Computed values

| crystal | space group | case | functional | remark | result | experiment |
|---|---|---|---|---|---|---|
| ClO4Y3 | No. 123 | - | MACE-MPA-0 (machine-learned potential) | without LO-TO splitting | highest phonon wavenumber at q = 0 (without LO–TO splitting) 539 cm-1 | - |
| AlCu2O4Sc | No. 164 | - | r2SCAN+rVV10 | - | isotropic shear modulus μ (Hill approximation) 60.22 GPa; VRH Young's modulus 161.3 GPa; single-crystal elastic constant C11 244.7 GPa; single-crystal elastic constant C12 84.35 GPa; single-crystal elastic constant C13 108.3 GPa | - |
| Be3GaPBi2 | P-6m2 | - | DFT (PBE) | - | E_form 0.2 eV per atom | - |
| S4Se2W3 | - | free-standing 2D crystal, under an in-plane biaxial strain of +1.5% | PW91 | doubtful | electron affinity (EA) 3.7 eV | - |
| I6PtRb2 | No. 225 | (001) plane strained biaxially by -1.5% | DFT (r2SCAN) | - | crystal density 5.163 g/cm3; mean nearest-neighbour (NN) spacing 2.975 Å; shortest center-to-vertex distance in the Rb coordination polyhedron 3.966 Å; longest Rb bond length in the first coordination shell 4.025 Å; lattice strain Δd/d0 of the (001) planes 1.564 % | - |
| GeHfO8Sn2 | No. 47 | (100) plane strained biaxially by -1.6% | DFT (PBEsol) | - | unit-cell edge length a 3.170 Å; lattice parameter b 6.555 Å; unit cell dimension c 6.584 Å; crystal density 7.483 g/cm3; mean nearest-neighbour (NN) spacing 1.983 Å; shortest center-to-vertex distance in the Ge coordination polyhedron 1.915 Å | - |
| Al5P4As | I-4 | - | PET-OMat-S (machine-learned potential) | - | volume 21 Å^3/atom | - |
| BiKO6Ti2 | No. 38 | - | DFT (PBE) | - | average electron effective mass 1.38 m_0 | - |
| F6Hg2Mg2O | No. 59 | - | DFT (PBEsol) | - | average electron effective mass 0.56 m_0 | - |
| Zn3Zr | No. 221 | - | DFT (PBE) | - | softest optical mode frequency at q = 0 (negative if unstable) 111.5 cm-1 | - |
| O9Te2V2 | No. 43 | (001) plane strained biaxially by +2% | DFT (PBE) | - | volume 15 Å^3/atom | unstrained O9Te2V2 (Fdd2): volume = 13.21 Å³/atom (diffraction) |
| ordered Ge0.625Si0.375 | No. 25 | +0.75% strain applied along the [100] axis | MACE-MPA-0 (machine-learned potential) | - | volume 22 Å^3/atom | - |
| CrMoN2 | P3m1 | +1.5% shear strain between [11-20] and [0001] | SevenNet-0 (machine-learned potential) | - | energy difference ΔE with respect to the unstrained lattice -5.280 meV per atom; shear stress component 2.348 GPa | - |
| GeO8Si2Sn | No. 65 | - | RPBE+D3 | - | harmonic mean of the directional hole effective masses 1.406 m_0 | - |
| Ca2O4Pb | No. 55 | - | DFT (PBEsol) | - | harmonic mean of the directional hole effective masses 1.763 m_0 | - |
| ZnP2O6 | C2/c | +6.75% shear strain between [001] and [010] | HSE06@PBE | - | calculated bandgap energy 6.6 eV | - |
| CoFe3 | No. 123 | - | MEAM (force field) | - | softest optical mode frequency at q = 0 (negative if unstable) 214.8 cm-1 | - |
| Mo2S5Se3W2 | - | free-standing 2D crystal | hybrid DFT (HSE06) | - | calculated lowest direct band-gap energy E_dir 2.137 eV | - |
| MoS3SeW | No. 156 | (0001) plane strained biaxially by -1% | GW (G0W0 from PBEsol) | - | calculated lowest direct band-gap energy E_dir 2.267 eV | - |
| fcc Cu | - | - | DFT (PBE) | - | volume 12 Å^3/atom | volume = 11.81 Å³/atom (diffraction) |
| Al3Ga3In2N8 | No. 6 | (001) plane strained biaxially by -2% | DFT (PBEsol) | - | average electron effective mass 0.19 m_0 | - |
| CdO4SnZn | No. 74 | - | DFT (PBEsol) | - | average electron effective mass 0.17 m_0 | - |
| GaNaO6Si2 | No. 15 | uniaxial [010] strain of +2.25%, laterally clamped | PET-OMat-S+D3(BJ) (machine-learned potential) | - | energy difference ΔE with respect to the unstrained lattice 3.192 meV per atom; σ_uniaxial (tensile > 0) 4.181 GPa | - |
| CFe2Lu | No. 180 | - | DFT (PBE) | - | unit-cell edge length a 4.884 Å; unit cell dimension c 7.253 Å | - |